ordered W<sub>0.5</sub>Mo<sub>0.5</sub>PBr in P-6m2
functional: rev-vdW-DF2
mean atomic volume: 18.6 Å³/atom

ordered Hf<sub>0.5</sub>Zr<sub>0.5</sub>SeTe in Pm, +2% [010] uniaxial strain
functional: PBE+D3(BJ)
mean atomic volume: 26.8 Å³/atom

TiTaO<sub>4</sub> in P-4m2
functional: MACE-MPA-0 (machine-learned potential)
mean atomic volume: 10.5 Å³/atom

ZrVTa<sub>2</sub>Si<sub>2</sub> in Amm2, at 6 gigapascals
functional: r²SCAN
mean atomic volume: 15.7 Å³/atom

Fe<sub>5</sub>Co in P-3m1, ε<sub>biax</sub> = -0.8% in the (0001) plane
functional: EAM (force field)
mean atomic volume: 11.5 Å³/atom

ordered Mg<sub>0.4</sub>Zn<sub>0.6</sub>O in R-3m
functional: rigid-ion Morse (force field)
mean atomic volume: 9.2 Å³/atom

Ba<sub>2</sub>Zr<sub>2</sub>Ti<sub>3</sub>O<sub>12</sub> in R-3, +3% [11-20] uniaxial strain
functional: SevenNet-l3i5+D3(BJ) (machine-learned potential)
mean atomic volume: 13.0 Å³/atom

ordered Zr<sub>0.5</sub>Ti<sub>0.5</sub>Si in Pmm2
functional: PBE
mean atomic volume: 16.4 Å³/atom

Mo3WS8 in P-6m2
functional: GFN1-xTB (tight binding)
remark: doubtful: it relaxed to a cell whose proportions differ from the given one's by over 8%
mean atomic volume: 17.6 Å³/atom

ordered W<sub>0.25</sub>Mo<sub>0.75</sub>N in P-3m1
functional: PBEsol
mean atomic volume: 9.9 Å³/atom

ordered Mo<sub>0.5</sub>W<sub>0.5</sub>O<sub>3</sub> in P4/mmm, ε<sub>biax</sub> = +1% in the (001) plane
functional: PET-OMat-S (machine-learned potential)
mean atomic volume: 14.4 Å³/atom

ZnTe in F-43m
functional: RPBE+U+SOC
mean atomic volume: 30.3 Å³/atom
experiment: volume = 28.08 Å³/atom (diffraction)

TaW<sub>2</sub>MoS<sub>8</sub> in P-6m2
functional: PBE+D3(BJ)
mean atomic volume: 17.7 Å³/atom

Sr2HfSnO6 in P4/m, +1% biaxial strain in the (001) plane
functional: LDA
mean atomic volume: 13.3 Å³/atom

cubic Mg<sub>2</sub>Ge
functional: r²SCAN
mean atomic volume: 21.4 Å³/atom

Ta<sub>6</sub>AgAl in Pm-3, ε<sub>biax</sub> = +1.5% in the (001) plane
functional: EAM (force field)
mean atomic volume: 19.0 Å³/atom

Sn<sub>3</sub>N<sub>4</sub> in P31c
functional: PET-OMat-S+D3(BJ) (machine-learned potential)
mean atomic volume: 17.0 Å³/atom

Ba<sub>2</sub>BiTaO<sub>6</sub> in P4/mmm
functional: PBE
mean atomic volume: 16.4 Å³/atom

alpha-MoSi2 in I4/mmm, at 12 GPa
functional: LAK
mean atomic volume: 12.9 Å³/atom
experiment: MoSi2 (I4/mmm) at ambient pressure: volume = 13.42 Å³/atom (diffraction)

ordered InP<sub>0.75</sub>As<sub>0.25</sub> in Amm2
functional: SevenNet-l3i5 (machine-learned potential)
mean atomic volume: 27.2 Å³/atom

W<sub>2</sub>MoO<sub>9</sub> in Cmmm
functional: MACE-MPA-0 (machine-learned potential)
mean atomic volume: 15.6 Å³/atom

InCuH<sub>2</sub>O<sub>2</sub> in C2
functional: PBEsol
mean atomic volume: 11.4 Å³/atom

ordered Sr<sub>0.5</sub>Ca<sub>0.5</sub>MnBi<sub>2</sub> in P4mm, +2.4% [100] uniaxial strain
functional: PET-OMat-S (machine-learned potential)
remark: not the ground state
mean atomic volume: 29.3 Å³/atom

MnCoPtNi in Pmm2
functional: SevenNet-0 (machine-learned potential)
mean atomic volume: 12.2 Å³/atom